Simulation summary

| Formula | Symmetry | Case | Functional | Remark | Result | expt. |
|---|---|---|---|---|---|---|
| NiSb2O6 | P42/mnm | (100) surface, 9.3 Å film | PBEsol+DMFT | - | largest lasting moment of a d shell in the paramagnet 1.887 μB; largest instantaneous moment of a d shell 1.921 μB | - |
| Mg2IrSi2 | P4/mbm | neutral Si vacancy, 40-atom cell, from the pure elements | hybrid DFT (HSE06) | doubtful: it includes the strain energy of another functional's geometry | formation energy 2.95 eV | - |
| V2WSi2 | - | (100) film, approximately 10 Å thick, indexed in the ordered unit cell, with Mo on the outermost V sites | rev-vdW-DF2 | - | work function 4.93 eV | - |
| Cd6HgS5Se2 | R3m, no. 160 | neutral S vacancy (site 4 of 5), 42-atom supercell, referenced to the pure elements | DFT (LDA) | doubtful: it includes the strain energy of another functional's geometry | formation energy 3.23 eV | - |
| CaNiIn4 | Cmcm, no. 63 | (110)-oriented surface, film thickness 4.2 Å | r2SCAN+rVV10 | doubtful | density of states within about 0.2 eV of the Fermi level 0.682 states/eV per atom | - |
| MoGe2 (molybdenum digermanide) | P6222, no. 180 | - | DFT (r2SCAN) | - | volume 15.0 Å³ per atom | MoGe2 (Pnma): volume = 15.65 Å³/atom (diffraction) |
| BaIrO5 | P-1, no. 2 | (001)-oriented surface, film thickness 13.2 Å | hybrid DFT (HSE06) | doubtful | electron affinity 4.92 eV | - |
| Y3Au4Ga2 | C2/m, no. 12 | (010)-oriented surface, film thickness 6.8 Å | DFT-PBEsol | - | work function 4.15 eV | - |